formula	space group	system	functional	remark	result	measured
Au2Cu	Cmcm	+2% biaxial strain in the (001) plane	PBEsol	-	N(E) within ~0.2 eV of EF 0.287 states/eV per atom; strain energy 4.776 meV/atom; mean in-plane normal stress in the tension-positive convention 2.433 GPa	-
Sr6Al2O	Fm-3m	-	MACE-MPA-0 (machine-learned potential)	-	formation energy from the elements -0.64 eV per atom	-
FeIn2SnO6	R-3	spins alternating (10-10) planes	r²SCAN	-	maximum local spin moment 3.606 μB	-
Ba2Fe2OSe2H2	I4/mmm	-	r²SCAN	-	N(E) within ~0.2 eV of EF 0.236 states/eV per atom; spin polarization P close to the Fermi level -99.91 %; G_VRH 33.49 GPa; modulus of elasticity (Hill average) 84.68 GPa; single-crystal elastic constant C11 116.4 GPa; single-crystal elastic constant C12 59.74 GPa	-
C2 Cl16 Si6	P-1	-	HSE06+D3	-	theoretical smallest direct gap 6.031 eV	-
As2 Ge1 O7	P6_3/m	-	PBEsol	doubtful	directionally averaged hole effective mass (harmonic mean) 2.712 m_0	-
BaZnSi	P63/mmc	+2.4% biaxial strain in the (10-10) plane	r²SCAN	-	lattice constant c 10.07 angstrom; mass density 4.586 g cm⁻³; average nearest-neighbor distance ⟨dNN⟩ 2.837 angstrom; shortest Si nearest-neighbour distance 2.491 angstrom; longest Si–neighbour distance in the first coordination sphere 2.546 angstrom; out-of-plane strain normal to (10-10) -1.171 %	unstrained BaZnSi (P63/mmc): a = 4.387, c = 9.683 Å (diffraction)
ordered Zn0.2Hg0.8Se0.4Te0.6	I-4m2	-	LDA	-	formation energy from the elements -0.16 eV per atom	-